Simulation summary

Task: estimate the PBEsol result for a Cd substitutional on Al (next to 6 Al and 8 Fe) in Al3NiFe2 [P4/mmm, No. 123] (1 out of 12).
Answer: mean density of states in a window of roughly ±0.4 eV centred on EF 0.821 states/eV per atom, spin polarisation of the electronic states near the Fermi level -40.93 %, total spin magnetic moment of the cell 4.41 μB and highest spin moment of any atom 0.603 μB

Task: estimate the r2SCAN result for a (110)-oriented Ni2LaGeSb surface [P4/nmm, No. 129] (t_film = 8.6 Å).
Answer: mean density of states in a window of roughly ±0.2 eV centred on EF 0.654 states/eV per atom

Task: estimate the r2SCAN result for ZrNb2P [Cmcm].
Answer: mean density of states in a window of roughly ±0.4 eV centred on EF 0.476 states/eV per atom

Q: What does HSEsol give for an ultrathin sheet of CuTlS [P4/nmm, No. 129] (1L nanosheet)?
A: The VBM depth below vacuum is 3.69 eV.

Q: What does r2SCAN give for Ta4Mg2Se3S5 [Pm, No. 6]?
A: The compression modulus is 91 GPa.

Task: estimate the r2SCAN result for a neutral W vacancy in UWB4 [Cmmm] (24-atom cell).
Answer: mean density of states in a window of roughly ±0.4 eV centred on EF 0.545 states/eV per atom, spin polarisation of the electronic states near the Fermi level 34.27 % and highest spin moment of any atom 1.528 μB

Task: estimate the HSE06 result for Sn4SiCGe4 [P1] (remark: doubtful: it includes the strain energy of another functional's geometry).
Answer: mixing enthalpy with respect to I-4 Si5CGe4 and I-4 Sn5CGe4 5.099 meV atom⁻¹

Task: estimate the HISS result for TaNi2 [Fmmm].
Answer: cell volume per atom 12.7 Å³/atom
Experimentally, TaNi2 (I4/mmm) has a volume of 13.11 Å³/atom (diffraction).

Task: estimate the PET-OMat-S (machine-learned potential) result for Li8Ca2As3P [Pm, No. 6].
Answer: compression modulus 40 GPa

Task: estimate the r²SCAN+SOC result for a (100)-oriented Cu2GeSTe2 surface [Imm2, No. 44] (t_film = 8.3 Å).
Answer: electron work function 5.17 eV

Q: What does r2SCAN give for a neutral Tl monovacancy (6-fold site) in Tl5Te3 [I4/mcm, No. 140] (supercell size: 32 atoms, chemical potential limit: Tl-rich)?
A: The defect formation enthalpy ΔHf is 1.28 eV.

Q: What does PBEsol give for the (001) surface plane of cadmium telluride (CdTe) [Pnma, No. 62] (t_film = 11.5 Å)?
A: The VBM depth below vacuum is 5.33 eV.
In experiments on CdTe (F-43m), the ionisation energy is 5.78 eV.

Q: What does r2SCAN give for a neutral Sn monovacancy (9-fold site) in Sn4Ti5 [P6_3/mcm, No. 193] (periodic cell with 36 atoms)?
A: The average displacement of first-nearest-neighbor atoms away from the defect site is -0.058 Å and the maximum host-atom displacement Δr_max is 0.335 Å.

Task: estimate the r2SCAN result for a (10-11)-oriented AlB2-type scandium diboride surface (t_film = 17.1 Å).
Answer: average distance from each atom to its closest neighbor 2.016 Å, film thickness measured between the outermost atomic centers 15.35 Å and closest atom–atom distance 1.736 Å

Task: estimate the GW (G0W0@r²SCAN) result for Li2KSbSe4 [I-42m, No. 121].
Answer: computed band gap 3.03 eV

Task: estimate the r2SCAN result for a neutral Zr-on-Ge antisite in ZrTiGeSi3 [C2221] (36-atom cell).
Answer: mean density of states in a window of roughly ±0.4 eV centred on EF 0.391 states/eV per atom